{"compound": "reaction Co(EtCp)2* → Co(cyclo[C(CHCH3)CHCHCHCH])(EtCp)* + H* on Al/Co-terminated CoAl(110) precovered with 1.9 CH3CH(CH2)CH3 per nm²", "system": "slab area 1.6 × 10⁻¹⁴ cm² per cell", "method": "harmonic transition-state theory on optB88-vdW//rev-vdW-DF2", "remark": "the same calculation in rev-vdW-DF2 missed its lab check on clean surfaces' barriers; the program warned about an electronic state; any barrier to entering the layer is left out; may be too fast, as any rise to the separated fragments isn't counted", "log10 of the reactive sticking probability at 300 °C, assuming no blocking by the layer": -0.1}
{"compound": "gaseous MoCl3(NEt2)⁻", "system": "quartet, anion of: trichloro(diethylamido)molybdenum", "method": "PBE0-D3(BJ)//ωB97X-D3(BJ)", "electronic energy of the doublet relative to the quartet [eV]": 0.54}
{"compound": "model native oxide of Cu: Cu2O(100), bridging OH coverage 5.6 per nm²", "system": "reaction O-H* + MoOCl4 → O-MoOCl3* + HCl, 1.43 nm² of surface per supercell", "method": "HSE06-D3(BJ)//r2SCAN+rVV10", "remark": "r2SCAN+rVV10 missed its lab check on barriers; a spin crossing wasn't calculated; its electronic state is in doubt", "ΔE‡ relative to the separated reactants [eV]": -2.06}
{"compound": "elementary step CCHCHCHCO* → CCHCHCHC* + O* on O-covered Rh(111) with 7.9 preadsorbed O atoms per nm²", "system": "slab area 1.01 × 10⁻¹⁴ cm² per cell", "method": "r2SCAN+rVV10//rev-vdW-DF2", "remark": "the same calculation in rev-vdW-DF2 missed its lab check on clean surfaces' barriers; the layer rearranges into a higher form than its reference, and a lower one may exist; the barrier may be too high, as the path starts above the reactants' lowest state; the search may have missed a lower arrangement of the layer; the slab's lower magnetic state isn't used", "activation energy from the adsorbed reactant [eV]": 2.20, "reverse reaction barrier with respect to separately adsorbed products [eV]": 1.51}
{"compound": "NH2 on NH-precovered Ir(111) (3.9 NH/nm²)", "system": "slab area 1.03 × 10⁻¹⁴ cm² per cell", "method": "optB88-vdW//rev-vdW-DF2", "remark": "the same calculation in rev-vdW-DF2 missed its lab check on clean surfaces; the layer has a lower arrangement that the search missed; the search may have missed a lower arrangement of the layer", "formation energy relative to NH3(g) and H2(g) [eV]": -0.06, "change in adsorption energy relative to the clean surface (positive = weaker binding) [eV]": 0.41}
{"compound": "amorphous InGaZnO4 generated with a cooling rate of 3 K/ps", "system": "Ga atom (bonded to 5 O; 3.81 Å from the defect) at an O vacancy holding one H (charge +1; as H on metal; the missing O was bonded to 1 In, 1 Ga and 2 Zn; nearest metals Ga at 1.9 Å, Zn at 2.1 Å, Zn at 2.5 Å, In at 2.6 Å and Ga at 3.5 Å)", "method": "r2SCAN", "remark": "such values missed their lab check; a learned potential made the glass", "quadrupole interaction constant C_Q of the ⁷¹Ga nucleus [MHz]": -16.3, "asymmetry parameter η of the electric field gradient tensor": 0.51}
{"compound": "Ta_Mo+V_Te defect complex in free-standing 2H-MoTe2 single layer", "method": "HSE06", "remark": "the defect holds the carrier little better than the perfect sheet does; such values missed their lab check", "ε(-1/-2) − Ev [eV]": 1.79, "Ec − ε(-1/-2) [eV]": -0.22, "(-1/-2) charge transition level relative to the vacuum level [eV]": -3.42}
{"compound": "the reaction Ru(Cp)* → Ru* + (Cp)* on Ru(10-15)", "method": "harmonic transition-state theory on rev-vdW-DF2", "remark": "this method missed its lab check on barriers", "log10(k1/s⁻¹), forward step, T = 200 °C": 2.7, "log10(k1/s⁻¹), forward step, T = 300 °C": 4.6, "log10(k1/s⁻¹), forward step, T = 400 °C": 5.9, "log10 of the reverse rate coefficient in s⁻¹ per surface site at 300 °C, for unit coverages of the reacting species": 6.8}
{"compound": "an isolated pair of neutral Rh and Xe atoms", "system": "lowest electronic state found, spin-unrestricted", "method": "scalar-relativistic r2SCAN", "spin-squared expectation value ⟨S²⟩ at 0.8 Å": 0.76, "spin-squared expectation value ⟨S²⟩ at 0.9 Å": 0.75, "spin-squared expectation value ⟨S²⟩ at 1 Å": 0.75, "spin-squared expectation value ⟨S²⟩ at 1.1 Å": 0.75, "spin-squared expectation value ⟨S²⟩ at 1.2 Å": 0.75, "spin-squared expectation value ⟨S²⟩ at 1.3 Å": 0.75}
{"compound": "hydroxylated m-ZrO2(-111) at a bridging OH coverage of 4.5 nm⁻²", "system": "C atom (in C2H3O2; bonded to 3 H and C) of reacted acetic acid (split into C2H3O2 (on Zr) and H (on O)), at a coverage of 0.75/nm²", "method": "r2SCAN+rVV10", "remark": "other products may be lower", "min. C-H bond distance [Å]": 1.09, "maximum bond distance r_max(C–H) [Å]": 1.10, "C-C bond distance [Å]": 1.51, "vertical distance above the highest heavy atom of the adsorbate-free surface [Å]": 1.4}
{"compound": "gaseous SiCl4", "system": "name: silicon tetrachloride", "method": "PBE0-D3(BJ)//ωB97X-D3(BJ)", "VIE [eV]": 11.45, "adiabatic IE [eV]": 11.19}
{"compound": "NiSi (nickel monosilicide)", "space_group": "Pnma, orthorhombic", "system": "freestanding 0.17 nm (010) film, thickness 1 ML, temperature 300 K, current direction [100]", "method": "RPBE on rescaled r2SCAN geometries", "remark": "not checked against measurements; as cut, the layer is separate chains rather than a bonded sheet; partly reconstructed from the ideal cut", "ballistic electrical conductance per unit width with a rigid -0.2 eV shift of the Fermi level [G₀/nm]": 2.95, "ballistic electrical conductance per unit width with a rigid -0.1 eV shift of the Fermi level [G₀/nm]": 2.30, "ballistic electrical conductance per unit width with a rigid +0.1 eV shift of the Fermi level [G₀/nm]": 1.16, "ballistic electrical conductance per unit width with a rigid +0.2 eV shift of the Fermi level [G₀/nm]": 1.44}
{"compound": "CuAl2", "space_group": "I4/mcm", "system": "Zr migration by the vacancy mechanism, on Al's site, paired with a vacancy of Al", "method": "optB86b-vdW on r2SCAN geometries", "remark": "not checked against measurements; an upper bound; activation energies built on it missed their lab check", "activation energy for migration within the (110) plane [eV]": 1.83, "upper bound on the barrier to 3D long-range migration, Em [eV]": 2.83, "highest transition-state energy among the impurity hops, referenced to the ground-state impurity–vacancy complex [eV]": 1.70}
{"compound": "calcium iridium silicide CaIrSi3", "space_group": "I4mm, tetragonal", "method": "r2SCAN", "length of lattice vector a [Å]": 4.186, "unit cell dimension c [Å]": 9.877, "measured": "a = 4.196 Å (298 K, powder X-ray diffraction)"}
{"compound": "intermetallic LaCu2", "space_group": "P6/mmm, hexagonal", "system": "(10-11) single crystal, in-plane transport perpendicular to [-12-10], fully diffuse surface scattering (p = 0)", "method": "r2SCAN + a Boltzmann size-effect model", "remark": "not checked against measurements; its bulk resistivity comes from a calculation that missed its lab check", "electrical resistivity as a 5 nm thin film at 295 K [μΩ·cm]": 38.1, "electrical resistivity as a 10 nm thin film at 295 K [μΩ·cm]": 30.0, "electrical resistivity as a 20 nm thin film at 295 K [μΩ·cm]": 25.8}
{"compound": "wurtzite-type GaN substituted with zinc on 18.8% of the cation sites and compensating nitrogen vacancies on 6.25% of the nitrogen sites", "system": "zero external stress, random alloy modelled by one Ga39Zn9N45 SQS", "method": "HSE06", "remark": "not checked against measurements", "c-axis longitudinal acoustic velocity with piezoelectric stiffening [km s⁻¹]": 7.44}
{"compound": "a 2-atom Cu cluster on W(110)", "system": "lowest flat-lying form", "method": "r2SCAN+rVV10", "d_min(Cu-Cu) in the cluster [Å]": 2.50, "d_min to surface W [Å]": 2.48, "net Bader charge of the cluster [e]": -0.46, "Hirshfeld-partitioned net spin moment on the supported cluster [μ_B]": 0.0, "E_adh (vs. isolated cluster at its as-adsorbed geometry, positive if bound) [eV]": 6.14}
{"compound": "MoO2Br2* + SiCl3* → MoO2Br* + SiBrCl3* step on the (112) surface of tetragonal MoSi2 with Si termination", "method": "rev-vdW-DF2", "remark": "this method missed its lab check; further bonds break past the saddle", "activation energy relative to the separately adsorbed reactants [eV]": 0.82}
{"compound": "gaseous GaMe2(NMe3)", "system": "name: dimethyl(trimethylamine)gallium", "method": "ωB97M-V//ωB97X-D3(BJ)", "remark": "not checked against measurements", "VIE [eV]": 5.78, "adiabatic IE [eV]": 4.68, "electron affinity E(optimized neutral) − E(optimized anion) [eV]": 0.48, "vertical detachment energy of the anion [eV]": 0.95}
{"compound": "Si(100)-(2×1), with one OH and one H on each dimer, and every OH on the same side of the row", "system": "band of the Si-O stretch of OH bonded to Si (one mode per cell) at the reacting site before the step O-H* + MoO2Cl2 → O-MoO2Cl* + HCl, 1.2 nm² cell", "method": "PBEsol", "remark": "not checked against measurements", "out-of-plane IR intensity per cell [km/mol]": 59}
{"compound": "pair of neutral Rb and Sb atoms in vacuum", "system": "state: lowest found, energy reference: free atoms", "method": "scalar-relativistic LDA", "remark": "not checked against measurements", "interaction potential at an internuclear distance of 2.2 Å [eV]": 1.960, "interaction potential at an internuclear distance of 2.4 Å [eV]": 0.643, "interaction potential at an internuclear distance of 2.6 Å [eV]": -0.362, "interaction potential at an internuclear distance of 2.8 Å [eV]": -0.905, "interaction potential at an internuclear distance of 3 Å [eV]": -1.344}
{"compound": "amorphous In-Ga-Zn-O (In:Ga:Zn = 4:1:1)", "system": "O atom (bonded to 1 In, 1 Ga and 1 Zn at 1.89 to 2.09 Å), no defects, quench #1", "method": "HSE06 on r2SCAN geometries", "remark": "such values missed their lab check; a learned potential made the glass", "¹⁷O quadrupolar coupling constant C_Q [MHz]": 4.74}
{"compound": "BC on the Si-terminated (110) surface of Mo3Si", "method": "r2SCAN+rVV10//rev-vdW-DF2", "remark": "the same calculation in rev-vdW-DF2 missed its lab check", "reaction energy to form it from the gases BH3, CH4 and H2 [eV]": 0.89}
{"compound": "amorphous Ta2O5 with 4.7 OH per nm²", "system": "reaction Hf(NMe2)4 → HfC8H24N4(H2)* (in which the surface's O-H bond parts, with what it took from the surface in brackets; Hf(NMe2)4 = tetrakis(dimethylamido)hafnium) at a full inhibitor layer of trimethoxy(propyl)silane (bound by Si(nPr)(OMe)3 + H* → SiC5H13O2* + CH4O; 1.6 per nm²), less one molecule per cell,, 1.27 nm² cell, gas at 10 Pa", "method": "transition-state theory on optB88-vdW//r2SCAN+rVV10", "remark": "not checked against measurements; one patch of a glass that a learned potential made; the product can fall back, so it assumes a further step that takes 1 s; the slab has a lower form; with estimated vibrations", "base-10 logarithm of the per-site net rate in s⁻¹ at 150 °C, assuming no competing reactions": 0.1, "base-10 logarithm of the per-site net rate in s⁻¹ at 250 °C, assuming no competing reactions": -3.7, "base-10 logarithm of the per-site net rate in s⁻¹ at 350 °C, assuming no competing reactions": -6.3}
{"compound": "a free-standing (101) film of 8 cation layers cut from polar orthorhombic (Pca21) Hf0.5Zr0.5O2", "system": "polar axis c, Hf and Zr in alternate planes, at +3% biaxial strain, with 1 × (OH⁻ added on the positive face and H⁺ added on the negative face) per 39 Å² cell", "method": "r2SCAN+rVV10", "remark": "not checked against measurements", "cation layer 1–2 spacing change vs. bulk (layer 1 at the positive polar face) [%]": -25.1, "cation layer 2–3 spacing change vs. bulk (layer 1 at the positive polar face) [%]": 10.8, "cation layer 3–4 spacing change vs. bulk (layer 1 at the positive polar face) [%]": -3.4, "cation layer 4–5 spacing change vs. bulk (layer 1 at the positive polar face) [%]": 2.1, "cation layer 5–6 spacing change vs. bulk (layer 1 at the positive polar face) [%]": -2.5, "cation layer 6–7 spacing change vs. bulk (layer 1 at the positive polar face) [%]": 6.1}
{"compound": "substitutional Br at the Si site 2.1 Å below the Sc-terminated ScSi(010) surface", "system": "axes c < a < b", "method": "rev-vdW-DF2", "remark": "this method missed its lab check on pure metals", "E_f(Br_Si) vs. HBr(g) − 0.5 H2(g) and solid Si [eV]": 0.93, "segregation energy ΔE_seg referenced to a like site 5.4 Å beneath the surface (negative values favour this site) [eV]": -0.36}
{"compound": "O-precovered Mo(110) (8.0 O per nm²) with adsorbed MoOBr3", "system": "slab area 1.12 × 10⁻¹⁴ cm² per cell", "method": "rev-vdW-DF2", "remark": "the layer rearranges into a higher form than its reference, and a lower one may exist", "q_Bader(ads) [e]": -1.60, "work function change upon adsorption, ΔΦ [eV]": -0.19, "highest unscaled harmonic adsorbate frequency ω_max [cm-1]": 513}
{"compound": "NiSi2 (nickel disilicide)", "system": "(223)-oriented surface, fluorite structure, unreconstructed, terrace ending in a whole Si-Ni-Si layer, vicinal to (111), lowest-energy edge termination in PBEsol at midway chemical potentials, whose least coordinated atom is Si with 5 neighbours, stoichiometric", "method": "PBEsol", "remark": "not checked against measurements", "work function [eV]": 4.77}
{"compound": "CuAl", "space_group": "C2/m", "system": "Al vacancy, site of multiplicity 4 and symmetry m, lowest such form found, cell with β = 125°", "method": "PBEsol + dilute-defect thermodynamics", "remark": "the same calculation in r2SCAN missed its lab check on diffusion in compounds", "apparent defect formation energy at 300 °C, stoichiometric composition [eV]": 1.46, "apparent defect formation energy at 300 °C, 0.2 at.% excess Al [eV]": 1.75, "apparent defect formation energy at 300 °C, 0.2 at.% excess Cu [eV]": 1.26}
{"compound": "gaseous SiF3I", "system": "10 Pa in 100 Pa of N2", "method": "unimolecular rate theory on ωB97M-V//PBE0-D3(BJ)", "remark": "this method missed its lab check on main-group rates", "common logarithm of the upper bound to the total one-step unimolecular thermal decomposition rate in s⁻¹ at 100 °C": -29.5, "common logarithm of the upper bound to the total one-step unimolecular thermal decomposition rate in s⁻¹ at 200 °C": -20.3, "common logarithm of the upper bound to the total one-step unimolecular thermal decomposition rate in s⁻¹ at 300 °C": -14.4, "common logarithm of the upper bound to the total one-step unimolecular thermal decomposition rate in s⁻¹ at 400 °C": -10.3, "lower bound on the temperature at which the total one-step unimolecular decomposition rate reaches 0.01 s⁻¹ [°C]": 800}
{"compound": "amorphous oxide of Ga and Zn in the atomic ratio 2:1", "system": "Ga atom (bonded to 4 O at 1.84 to 1.87 Å), no defects, quench #1", "method": "r2SCAN with semicore states", "remark": "such values missed their lab check; a learned potential made the glass", "quadrupole interaction constant C_Q of the ⁷¹Ga nucleus [MHz]": 21.6}
{"compound": "amorphous In-Ga-Zn-O (In:Ga:Zn = 3:1:2)", "system": "O atom (neighbours In at 2.13 Å (which has 6 O), In at 2.15 Å (6 O), In at 2.18 Å (5 O)), pristine, quenched model 2, 1 eV broadening, energies calibrated against the measured ZnO peak", "method": "r2SCAN with a full core hole", "remark": "not checked against measurements; a learned potential made the glass", "oxygen K-edge photoabsorption cross section at peak 1 of 3 [Mb]": 0.85, "O K-edge absorption cross section at the 2nd of 3 peaks [Mb]": 0.71, "absolute height of the 3rd of 3 oxygen K-edge absorption peaks [Mb]": 0.78}